{"compound": "KAuSe2", "space_group": "P4/mbm", "system": "-2% biaxial strain in the (100) plane", "experiment": "unstrained KAuSe2 (P4/mbm): highest zone-centre phonon 231 cm⁻¹ (far-infrared absorption)", "method": "BEEF-vdW", "remark": "without LO-TO splitting", "ω_max(Γ) [cm-1]": 212}
{"compound": "intermetallic SrLiBi", "space_group": "P-6m2", "method": "hybrid DFT (HSE06)", "remark": "without LO-TO splitting", "ω_max(Γ) [cm-1]": 364}
{"compound": "intermetallic AgTaWMo", "space_group": "Pm", "method": "PET-OMat-S (machine-learned potential)", "remark": "without LO-TO splitting", "ω_max(Γ) [cm-1]": 197}
{"compound": "indium gallium nitride In5GaN6", "space_group": "P3m1", "method": "DFT (r2SCAN)", "remark": "without LO-TO splitting", "ω_max(Γ) [cm-1]": 668}